Computed values

| formula | space group | system | functional | remark | result | observed |
|---|---|---|---|---|---|---|
| tetragonal CoNiSi4 (cobalt nickel silicide) | #123 | - | AM05 | - | volume 12.6 A^3/atom | - |
| FeB-type TiSi | - | -1% uniaxial strain along [001] | TPSS | - | near-Fermi-level density of states (DOS, window half-width ≈ 0.2 eV) 0.289 states/eV per atom | - |
| tetragonal In2SbAs | #115 | - | PBEsol | - | isotropic shear modulus μ (Hill approximation) 22.60 GPa; polycrystalline Young's modulus (Hill) 58.64 GPa; c11 83.02 GPa; c12 23.78 GPa; c13 38.07 GPa; c33 67.78 GPa | - |
| cubic Rb2CuMnF6 (rubidium copper manganese fluoride) | #225 | - | r²SCAN | - | magnetization M 0.40 Bohr magnetons per atom | - |
| monoclinic SnPdSe4 (tin palladium selenide) | #10 | - | vdW-DF | doubtful: it relaxed to a cell whose proportions differ from the given one's by over 8% | ΔEf -0.28 eV/atom | - |
| tetragonal InGa2Sb3 (indium gallium antimonide) | #119 | +1.2% biaxial strain in the (100) plane | PET-OMAD-S+D3(BJ) (machine-learned potential) | - | strain energy 2.514 meV atom⁻¹; average in-plane stress (tensile positive) 1.128 GPa | - |
| Sr2MnOsO6 | I4/m | - | r²SCAN | - | magnetization M 0.24 Bohr magnetons per atom | - |
| monoclinic Ta2O5 (tantalum oxide) | #11 | - | CHGNet 0.3.0+D3(BJ) (machine-learned potential) | - | volume 12.2 A^3/atom | Ta2O5 (Pmmm): volume = 12.73 Å³/atom (diffraction) |
| Al2BiSb | P-4m2 | - | PBE | - | ΔEf -0.05 eV/atom | - |
| MgZnSe2 | P3m1 | - | PET-OMat-S+D3(BJ) (machine-learned potential) | - | ΔEf -0.92 eV/atom | - |
| tetragonal BaLu2MnF10 (barium lutetium manganese fluoride) | #139 | - | PBE+U | - | magnetization M 0.36 Bohr magnetons per atom | - |
| tetragonal MnPdPtNi9 intermetallic | #99 | - | MACE-MPA-0 (machine-learned potential) | - | ΔEf -0.04 eV/atom | - |
| orthorhombic CrTi2TaC4 (chromium titanium tantalum carbide) | #65 | +1% uniaxial strain along [001] | MACE-MPA-0 (machine-learned potential) | - | strain energy 1.363 meV atom⁻¹; uniaxial stress (tension positive) 4.402 GPa | - |
| Lu2YN3 | Immm | - | PBEsol | without LO-TO splitting | highest optical phonon frequency at Γ 515 cm-1 | - |
| TiRu3O8 | C2/m | - | LDA | - | near-Fermi-level density of states (DOS, window half-width ≈ 0.4 eV) 0.698 states/eV per atom | - |
| tetragonal GeSi11 | #115 | +3.6% biaxial strain in the (001) plane, other dimensions held | revPBE | - | hole effective mass mh* harmonically averaged over directions 0.177 m_e; strain energy 31.05 meV atom⁻¹; average in-plane stress (tensile positive) 6.091 GPa | - |